Computed values

DFT (PBE) gives monoclinic Hf2TiSnS8 (space group Pm, no. 6) a calculated minimum vertical band gap of 0.613 eV.

PBE+D3(BJ) predicts that a 2D sheet of rhombohedral BiSbSe3 (space group R3m, no. 160) (3-layer) has a calculated minimum vertical band gap of 0.273 eV.

hybrid DFT (HSE06) gives germanium-III (001) (7.1 Å film with H-terminated surfaces) a calculated minimum vertical band gap of 2.151 eV.

HSE03 predicts that alpha-platinum dioxide (space group P-3m1, no. 164) has a calculated minimum vertical band gap of 3.260 eV.

HSE06@PBE predicts that a 2D sheet of hexagonal boron nitride (BN) (space group P-6m2, no. 187) (2-layer) has a calculated minimum vertical band gap of 5.955 eV. Experiment gives BN (hexagonal (h-BN), P63/mmc) a smallest direct gap of 6.4 eV (film, 300 K, photocurrent spectroscopy).

HSE06@PBE gives orthorhombic Na2CdCl4 (space group Pbam, no. 55) a calculated minimum vertical band gap of 5.123 eV.

PBE0@PBE gives a 2D sheet of trigonal HfSSe (space group P3m1, no. 156) (1L nanosheet) (remark: doubtful: the k-mesh, or the interpolation on it, may be too coarse) a calculated minimum vertical band gap of 3.276 eV.

DFT (PBEsol) gives orthorhombic Sc2In2AlN5 (010) (space group Imm2, no. 44) (6.8 Å thick layer) a calculated minimum vertical band gap of 1.019 eV.

PBE0 gives Ga2Al2SbAs3 (space group R3m) a calculated minimum vertical band gap of 1.139 eV.

DFT (PBEsol) predicts that tetragonal MgZn4O5 (110) (space group I4/mmm, no. 139) (8.5 Å thick layer) has a calculated minimum vertical band gap of 1.395 eV. As measured, Zn0.8Mg0.2O (alloy, Fm-3m) has a smallest direct gap of 4.73 eV (film, abstract says band gap).

PBE0@PBE predicts that orthorhombic SnSiO4 (010) (space group Cmmm, no. 65) (6.5 Å thick layer) has a calculated minimum vertical band gap of 3.950 eV.

DFT (LDA) gives a 2D sheet of monoclinic ThTe2I2 (space group C2/m, no. 12) (2-layer) a calculated minimum vertical band gap of 1.080 eV.

DFT (PBEsol) gives a 2D sheet of rhombohedral LaYGeI2 (space group R3m, no. 160) (1L nanosheet) (remark: doubtful: the gap is so narrow that the bands may be crossed or inverted) a calculated minimum vertical band gap of 0.283 eV.

DFT (PBEsol) predicts that a (11-20) film of LiInS2 (about 8 Å thick (on the ordered crystal's own axes), with Te for the outermost S) has a calculated minimum vertical band gap of 1.942 eV.

HSE06@PBE predicts that a 2D sheet of tetragonal cadmium chloride (CdCl2) (space group P-4m2, no. 115) (1L nanosheet) has a calculated minimum vertical band gap of 5.015 eV. When bulk CdCl2 (R-3m) is measured, the band gap is 6.4 eV (single crystal, near-normal-incidence reflectance).

HSEsol gives monoclinic Sc4InN5 (110) (space group C2/m, no. 12) (12.1 Å thick layer) a calculated minimum vertical band gap of 1.728 eV.